Ti2CuAl in P4/mmm (+0.5% biaxial strain in the (001) plane) was studied in DFT (LDA), where its calculated Eg equals 0.0 eV. Within DFT-PBE, fcc Pd is found to have a density of states within about 0.2 eV of the Fermi energy of 2.216 states/eV per atom, a ⟨vF⟩ of 2.745 10⁵ m/s, a Voigt–Reuss–Hill shear modulus of 46.51 GPa, a polycrystalline Young's modulus (Hill) of 128.0 GPa, an elastic stiffness c11 of 201.6 GPa and an elastic stiffness c12 of 156.4 GPa. Experimentally, it has a shear modulus of 44 GPa (fcc), a Young's modulus of 112 GPa, a C11 of 226.51 GPa (single crystal, 220 K) and a C12 of 176.04 GPa (single crystal, 300 K). NiAg3 in Cmmm, orthorhombic was studied in DFT-PBE, where its ρ_calc equals 9.892 g/cm^3, its mean NN distance equals 2.821 Å, its unit cell dimension a equals 5.685 Å, its b-axis lattice constant equals 7.891 Å, its c-axis lattice parameter equals 2.861 Å and its Ni-site bond length averaged over the 12 nearest neighbours equals 2.831 Å. Within PBE+SOC, A-type Y2O3 (under an applied pressure of 10 GPa) is found to have an electron effective mass of 0.82 m0. Within r²SCAN0, Ga5InN6 in P3m1, trigonal is found to have a calculated Eg of 2.8 eV. W2MoGe3Si3 in I4mm (+1% biaxial strain in the (001) plane) was studied in revTPSS, where its E(ε) − E(0) equals 4.157 meV atom⁻¹ and its average of the two in-plane principal stresses (tension taken as positive) equals 4.739 GPa. geikielite (MgTiO3) in R-3, rhombohedral (ε = -3% along [11-20], all other strain components zero) was studied in rigid-ion Morse (force field), where its E(ε) − E(0) equals 10.10 meV atom⁻¹ and its applied uniaxial stress (σ > 0 for tension) equals -10.44 GPa. 4H-SiC (biaxial ε∥ = +0.8%, (11-20) plane) was studied in PET-OMAD-S (machine-learned potential), where its atomic volume equals 10 Å³ per atom. Measurements on unstrained SiC (R3m) find a volume of 10.35 Å³/atom (diffraction). Within DFT-PBEsol, tetragonal ZrH2 (under an applied pressure of 12 GPa) is found to have a relative change in volume ΔV/V0 of -7.265 %. WC-type CrC in P-6m2 (-1% biaxial strain in the (0001) plane) was studied in DFT-PBEsol, where its unit cell dimension a equals 2.645 Å, its c-axis lattice parameter equals 2.615 Å, its ρ_calc equals 6.705 g/cm^3, its mean NN distance equals 2.011 Å, its distance from chromium to the closest atom in its first coordination shell equals 2.011 Å and its largest Cr–ligand distance in the first coordination shell equals 2.011 Å. ScNbO4 in P21 was studied in DFT-PBEsol, where its atomic volume equals 11 Å³ per atom. Li4MnCo3O8 in R-3m, rhombohedral (-3% equibiaxial strain in (0001), other strain components zero) was studied in DFT-PBE, where its magnetic moment per atom equals 0.1 μB/atom. Within PET-MAD-S 1.6 (machine-learned potential), Cu3AsS4 in Pmn2_1, orthorhombic (biaxial ε∥ = -0.75%, (001) plane) is found to have an E(ε) − E(0) of 1.065 meV atom⁻¹ and an average of the two in-plane principal stresses (tension taken as positive) of -1.268 GPa. Within DFT-PBEsol, cristobalite-type BAsO4 (biaxial ε∥ = +1.5%, (110) plane) is found to have a unit cell dimension a of 4.535 Å, a c-axis lattice parameter of 6.915 Å, a ρ_calc of 3.498 g/cm^3, a mean NN distance of 1.515 Å, a distance from oxygen to the closest atom in its first coordination shell of 1.476 Å and a largest O–ligand distance in the first coordination shell of 1.476 Å. Measurements on unstrained BAsO4 (I-4) find a = 4.466, c = 6.814 Å (diffraction). Measurements on unstrained BAsO4 (tetragonal, I-4) find a density of 3.64 g/cm³ (298 K). gamma-WO3 (ε = +1.6% along [001], all other strain components zero) was studied in SevenNet-0 (machine-learned potential), where its E(ε) − E(0) equals 1.904 meV atom⁻¹ and its applied uniaxial stress (σ > 0 for tension) equals 2.582 GPa. LiMgPdHg in F-43m, cubic was studied in DFT-PBE, where its unit cell dimension a equals 6.525 Å, its ρ_calc equals 8.087 g/cm^3 and its mean NN distance equals 2.825 Å. FeNi in Pm-3m, cubic (same cell size and shape as FePd) was studied in DFT-PBE, where its density of states within about 0.2 eV of the Fermi energy equals 1.855 states/eV per atom, its electron spin polarization in an energy window around EF equals -80.93 % and its maximum local spin moment equals 3.128 Bohr magnetons. Experimentally, unstrained Fe0.5Ni0.5 (alloy, Fm-3m) has an ordered moment of 2.54 μB (single crystal, for Fe, 300 K, disordered, neutron scattering). Within DFT-PBEsol, CsPbBr3 in Pm-3m, cubic (same cell size and shape as CsPbI3) is found to have a calculated Eg of 2.0 eV. ordered Ge0.5Si0.5O2 in C2, monoclinic was studied in DFT-PBE, where its atomic volume equals 16 Å³ per atom. Ti2HfCN2 in P3m1, trigonal (+2% uniaxial strain parallel to [0001]) was studied in rSCAN, where its density of states within about 0.4 eV of the Fermi energy equals 0.338 states/eV per atom. Within DFT-PBEsol, Ga2AlPAs2 in Imm2, orthorhombic is found to have a harmonic average of the effective mass of holes over crystal directions of 0.167 m0, a Voigt–Reuss–Hill shear modulus of 44.26 GPa, a polycrystalline Young's modulus (Hill) of 111.0 GPa, a Poisson's ratio νH in the Hill approximation of 0.254 and a Vickers hardness HV from an empirical formula of 6.683 GPa. Na2LiCo3O6 in C2/m (+1.5% biaxial strain in the (001) plane) was studied in DFT-PBE, where its unit cell dimension a equals 13.33 Å, its b-axis lattice constant equals 2.949 Å, its c-axis lattice parameter equals 6.005 Å, its ρ_calc equals 4.796 g/cm^3, its mean NN distance equals 2.022 Å and its distance from oxygen to the closest atom in its first coordination shell equals 1.936 Å. Cu2InGaO4 in P-3m1 was studied in DFT-PBE, where its electron effective mass equals 0.47 m0. NaCl-type YSb was studied in DFT-PBE, where its density of states within about 0.2 eV of the Fermi energy equals 0.141 states/eV per atom, its Voigt–Reuss–Hill shear modulus equals 36.12 GPa, its polycrystalline Young's modulus (Hill) equals 90.42 GPa, its elastic stiffness c11 equals 146.2 GPa, its elastic stiffness c12 equals 17.94 GPa and its elastic stiffness c44 equals 24.10 GPa.